First-principles data

We ran DFT (PBEsol) on hexagonal AlRe₃ZrSc (P6₃mc, #186) and found that its shear modulus μ is 87 GPa and its Young's modulus of elasticity is 230 GPa.
We ran the study of a defect (r2SCAN, against HSE06's band edges, with one trapped carrier's self-interaction removed) on Na on Sr's site in Sr4BiSe2I (I4/mmm) and found that its mid-gap defect formation energy in the most favourable chemical-potential limit is 0.53 eV.
We ran r2SCAN, with faces that a learned potential relaxed and DFT didn't on tetragonal WCd₂BaN₄ (I-42m, #121) (face: (0 0 1)) and found that its formation energy of a 5 nm nanoparticle from MLIP-relaxed slabs (no DFT relaxation) is -0.306 eV atom⁻¹.
We ran r2SCAN+rVV10 on trigonal Sc₂NCl₂ (P-3m1, #164) and found that its formation energy per atom is -2.3 eV atom⁻¹.
We ran r2SCAN+rVV10 on tetragonal ordered CuTe₀.₅Se₀.₂₅S₀.₂₅ (I-42m, #121) and found that its shear modulus μ is 15 GPa and its Young's modulus of elasticity is 41 GPa.
When the (110) surface plane of monoclinic ThYSi₂ (C2/c, #15) is calculated with r2SCAN meta-GGA, the specific surface energy is 1.1 J/m2.
When monoclinic Al₂BeSiN₄ (Pc, #7) is calculated with r2SCAN meta-GGA, the ρ is 3.27 g/cm3, the E_hull (compound itself excluded from the hull) is 19 meV/atom and the cohesive energy (E_coh) is 5.85 eV atom⁻¹.
We ran r2SCAN meta-GGA on the (20-3) surface plane of monoclinic Ti₂BN (P2₁/m, #11) and found that its vacuum work function is 3.7 eV.
We ran r2SCAN+rVV10 on orthorhombic InLiSeS (Pna2₁, #33) and found that its formation energy per atom is -1.1 eV atom⁻¹.
We ran DFT (PBEsol) on triclinic InPtSi₄P₃ (P1, #1) and found that its magnetic moment per atom is 0.0 Bohr magnetons per atom.
We ran HSE06 hybrid DFT on tetragonal SrSO₄ (I4₁/a, #88) and found that its calculated minimum direct band gap is 8.12 eV, its ρ is 3.94 g/cm3 and its E_hull (compound itself excluded from the hull) is 47 meV/atom. In experiments on SrSO4 (celestite, Pnma), the density is 4 g/cm³ (specific gravity, rounded).
We ran r2SCAN+rVV10, against HSE06's band edges on a phosphorus-on-sulfur substitution (PS) in orthorhombic AlAsS (Pbam, #55) and found that its acceptor ionization energy is 0.24 eV, its depth ΔE of the deepest defect level from the closer of E_c and E_v is 0.24 eV, its acceptor PL peak energy is 1.84 eV and its classical barrier for nonradiative carrier capture is 5.96 eV.
We ran r2SCAN meta-GGA on triclinic Hf₁₅Ca₁₆TeO₄₈ (P1, #1) and found that its Young's modulus of elasticity is 229 GPa.
When tetragonal ordered Mg₀.₇₅Zn₀.₂₅Sc₂Se₄ (P-4m2, #115) is calculated with r2SCAN meta-GGA, the magnetic moment per atom is 0.0 Bohr magnetons per atom.
We ran r2SCAN meta-GGA on a dilute Cu solute in ScHfCN (P4/mmm) and found that its solution energy of Cu relative to its pure element is 1.62 eV, its Cu dissolution enthalpy under solute-saturated conditions is 1.94 eV, its volume change per Cu solute atom is 11.3 Å³ and its heat of solution at saturation minus that from the element is 0.32 eV.
We ran r2SCAN meta-GGA on the (011) surface of ErScNi (Pmc21) (no spin) and found that its specific surface energy is 1.3 J/m2.
When orthorhombic MgSe (Cmcm, #63) is calculated with r2SCAN+rVV10, the magnetic moment per atom is 0.0 Bohr magnetons per atom.
When SrH2Te2O8 (C2/c) is calculated with r2SCAN meta-GGA, the formation energy per atom is -1.4 eV atom⁻¹.
We ran r2SCAN meta-GGA on Pb2Si23O47(O2) (P1) and found that its ρ is 2.74 g/cm3, its E_hull (compound itself excluded from the hull) is 50 meV/atom and its cohesive energy (E_coh) is 6.25 eV atom⁻¹.
When rhombohedral Sn₅Zn₂Te₈ (R-3m, #166) is calculated with r2SCAN meta-GGA, the magnetic moment per atom is 0.0 Bohr magnetons per atom.
We ran HSE06 hybrid DFT on anatase (TiO₂) (element: Li) and found that its mean lithium binding energy at interstitial sites is 1.47 eV, its average Li insertion potential vs. Li metal is 1.47 V, its volume increase of the Li-filled structure relative to the unfilled host is 6.2 % and its calculated energy gap E_g of the lithium-filled host is 1.36 eV.
When trigonal CsNO₃ (P3₁, #144) is calculated with r2SCAN+rVV10, the mean atomic volume is 17 Å^3/atom. Experimentally, CsNO3 (P31) has a volume of 18.00 Å³/atom (diffraction).
We ran r2SCAN meta-GGA on the (10-14) surface plane of rhombohedral IrSr₃O₆ (R-3c, #167) and found that its specific surface energy is 1.1 J/m2.
When the (0001) surface plane of rhombohedral ordered MnCoNiSn₀.₅Ge₀.₅ (R-3m, #166) is calculated with r2SCAN meta-GGA, the vacuum work function is 4.7 eV.
When trigonal Ta₂TiLiN₄ (P-3m1, #164) is calculated with r2SCAN meta-GGA, the ρ is 9.69 g/cm3, the E_hull (compound itself excluded from the hull) is 146 meV/atom, the cohesive energy (E_coh) is 6.50 eV atom⁻¹ and the DOS at the Fermi level is 0.39 per eV per atom.
When the (0001) surface plane of trigonal Ti₄C₃Sb₂ (P-3m1, #164) is calculated with r2SCAN meta-GGA, the specific surface energy is 0.0 J/m2.
We ran r2SCAN meta-GGA on SrPt2Si (P63/mmc) and found that its ρ is 9.92 g/cm3, its cohesive energy (E_coh) is 5.36 eV atom⁻¹ and its DOS at the Fermi level is 0.411 per eV per atom.
We ran r2SCAN meta-GGA on tetragonal Ga₂Be₁₁Pd₁₃ (P4/mmm, #123) and found that its shear modulus μ is 60 GPa and its Young's modulus of elasticity is 162 GPa.
We ran HSE06 hybrid DFT on rhombohedral SnLi₃F₆ (R-3, #148) and found that its calculated band gap E_g is 4.4 eV.
We ran r2SCAN meta-GGA on tetragonal Sn₂Zn₃Li₂S₈ (P-4, #81) and found that its formation energy per atom is -0.9 eV atom⁻¹.
We ran DD-RSH-CAM on orthorhombic ordered Ba₀.₅Sr₀.₅AlSiN₃ (Pmc2₁, #26) and found that its calculated E_g (DD-RSH-CAM) is 4.48 eV.
When the (301) surface plane of cubic CoTe₃ (Im-3, #204) is calculated with r2SCAN+rVV10 (remark: perhaps lowered by a distortion), the specific surface energy is 0.4 J/m2.